Calculated properties

crystal, symmetry, system, method, remark, result, experiment
KLaHfO4, P4/nmm, on the lattice of KLaTiO4, r2SCAN, -, mean distance to the closest neighbouring atom 2.113 Å; mean bond length between the Hf site and its 5 nearest neighbours 1.974 Å, -
ordered Zr0.5Ti0.5O2, Cmmm, +3% uniaxial strain along [001], PBE0, -, calculated minimum direct energy gap 4.636 eV, "unstrained Zr0.5Ti0.5O2 (alloy, Pbcn): band gap = 3.65 eV (diffuse reflectance at room temperature)"
HfGeO4, P-4m2, at 8 GPa, PBE, -, a 3.421 Å; length of lattice vector c 5.332 Å; ρ 8.384 g/cm3; mean distance to the closest neighbouring atom 1.945 Å; minimum first-shell distance around Ge 1.915 Å; maximum first-shell bond length around germanium 1.915 Å, -
Ba4As2O, I4/mmm, on the lattice of Ba4Sb2O, PET-OMat-S+D3(BJ) (machine-learned potential), -, bulk modulus B_0 27 GPa, -
Sr2TiNbO6, I4/m, +2% biaxial strain in the (001) plane, SevenNet-0 (machine-learned potential), -, strain energy 8.020 meV/atom; mean in-plane stress (negative in compression) 4.920 GPa, -
TiMoSe2Te2, Pm, at 1 GPa, PBE+D3(BJ), -, electronic density of states near the Fermi level (within about 0.4 eV) 0.634 states/eV per atom, -
Ir11Ni, P-6m2, at 4 GPa, PBE, -, atomic volume 14.1 A^3/atom, -
ordered PdTeSe0.5S0.5, Pm, -, r2SCAN, -, atomic volume 21.7 A^3/atom, -
cubic CdS, F-43m, +2% uniaxial strain along [001], PBE+D3, -, strain energy 0.846 meV/atom; stress along the uniaxial loading direction (positive for tension) 0.548 GPa, -
Sc2AgGeN4, P-6m2, -, PBEsol, doubtful, electronic density of states near the Fermi level (within about 0.2 eV) 0.200 states/eV per atom, -
InRuSn4, I4/mcm, -, PBE, -, calculated band-gap energy 0.00 eV, -
Pb2BiVO6, P4/mmm, -, PBEsol, not the ground state, magnetic moment 0.11 μB per atom, -
zinc-blende Sn0.5Ge0.5, -, -, SevenNet-l3i5 (machine-learned potential), -, total-energy difference E − E_P2 -141.1 meV/atom, -
MgPbN2, R-3m, -, PBEsol, -, calculated band-gap energy 0.20 eV, -
MgCo3O4, P3m1, -, PET-OMat-S (machine-learned potential), -, atomic volume 12.3 A^3/atom, -
LaGaTe2H2, Pmm2, on the lattice of YGaTe2H2, PBEsol, -, electronic density of states near the Fermi level (within about 0.2 eV) 0.202 states/eV per atom, -
TaWS3Se, -, "atomically thin sheet, +2% uniaxial strain in its plane, at right angles to a shortest lattice vector, other dimensions held", RPBE, -, calculated band-gap energy 0.00 eV, -
SnSi5, P31m, -, PBE, -, G_Hill 51.34 GPa; VRH Young's modulus 125.6 GPa; single-crystal elastic constant C11 151.9 GPa; single-crystal elastic constant C12 41.93 GPa; single-crystal elastic constant C13 29.09 GPa, -
dolomite-type CaB2SnO6, -, -, LDA, -, average electron effective mass 0.70 m₀, -
ordered WS1.75Se0.25, P3m1, at 1 GPa, PBE+D3(BJ), -, a 3.160 Å; length of lattice vector c 24.13 Å; ρ 8.266 g/cm3; mean distance to the closest neighbouring atom 2.415 Å; minimum first-shell distance around S 2.400 Å; maximum first-shell bond length around sulfur 2.407 Å, -
Au4Ni2Pd3Sb3, P3m1, -, MACE-MPA-0 (machine-learned potential), -, atomic volume 20.3 A^3/atom, -
LuNbO4, P-4m2, on the lattice of ScNbO4, PBE, doubtful, average electron effective mass 0.63 m₀, -
Sc2Hf2O5Se2, I4/mmm, at 4 GPa, r2SCAN, -, average electron effective mass 0.59 m₀, -
BAlN2, P-4m2, "-1.5% biaxial strain in the (001) plane, other dimensions held", LDA, doubtful, directionally averaged hole effective mass (harmonic mean) 0.758 m₀, -
PtMoSe3Te, P3m1, -, vdW-DF-cx, -, DOS at E_F 0.469 states/eV per atom, -
MnZnSb2O7, C2, -, PBE, -, atomic volume 15.0 A^3/atom, -
K4PbCTe, R3m, on the lattice of K4PbCSe, PBE+D3, -, calculated minimum direct energy gap 0.804 eV, -
ordered In0.75Ga0.25Se0.75S0.25, P3m1, -, r²SCAN+D3(BJ), -, average electron effective mass 0.13 m₀, -
W2MoO9, P-3m1, -, TPSS, doubtful: it includes the strain energy of another functional's geometry, heat of formation -1.96 eV per atom, -
WO2Cl2, Pmc21, -2% uniaxial strain along [100], rev-vdW-DF2, doubtful, directionally averaged hole effective mass (harmonic mean) 1.612 m₀, -
TaNbN2, Pmma, +1% uniaxial strain along [010], PBE, -, electronic density of states near the Fermi level (within about 0.2 eV) 0.187 states/eV per atom; strain energy 1.556 meV/atom; stress along the uniaxial loading direction (positive for tension) 5.118 GPa, -
ordered Sn0.5Si0.5O2, Cmmm, -, r2SCAN, -, heat of formation -2.23 eV per atom, -